{"compound": "SbAl4PAs4", "space_group": "Imm2", "system": "at 4 GPa", "method": "mBEEF", "density of states within about 0.2 eV of the Fermi level [states/eV per atom]": 0.238}
{"compound": "Na3CrH6", "space_group": "C2/m, monoclinic", "method": "PET-OMat-S (machine-learned potential)", "lowest optical phonon at the zone centre (negative if imaginary) [cm⁻¹]": 64.44}
{"compound": "NiPt3S4", "space_group": "Fmmm, orthorhombic", "method": "SevenNet-l3i5 (machine-learned potential)", "formation energy [eV per atom]": -0.40}
{"compound": "tetragonal zircon BiVO4", "space_group": "I41/amd, tetragonal", "system": "-0.8% (100) biaxial strain", "method": "MACE-MPA-0 (machine-learned potential)", "volume [Å³ per atom]": 14.6, "expt.": "unstrained BiVO4 (I41/amd): volume 14.63 Å³/atom (diffraction)"}
{"compound": "LuFeGa5", "space_group": "P4/mmm, tetragonal", "method": "PET-OMat-S (machine-learned potential)", "volume [Å³ per atom]": 17.1}
{"compound": "Ga6AlPSb6", "space_group": "Imm2", "method": "PET-OMAD-S (machine-learned potential)", "shear modulus (Hill average) [GPa]": 27.66, "Young's modulus (Hill average) [GPa]": 70.44, "Poisson's ratio (Hill average)": 0.273, "Vickers hardness (empirical estimate) [GPa]": 4.177, "longitudinal speed of sound in a polycrystal [km/s]": 4.100, "transverse speed of sound in a polycrystal [km/s]": 2.291}
{"compound": "GeSi5", "space_group": "P-3m1, trigonal", "system": "-1% uniaxial strain parallel to [0001]", "method": "Tersoff (force field)", "energy relative to the unstrained cell [meV/atom]": 1.058, "uniaxial stress, positive in tension [GPa]": -1.655}
{"compound": "Cu2InAlO4", "space_group": "P2/m, monoclinic", "system": "+0.5% (100) biaxial strain", "method": "PBEsol", "mean electron effective mass [electron masses]": 0.56}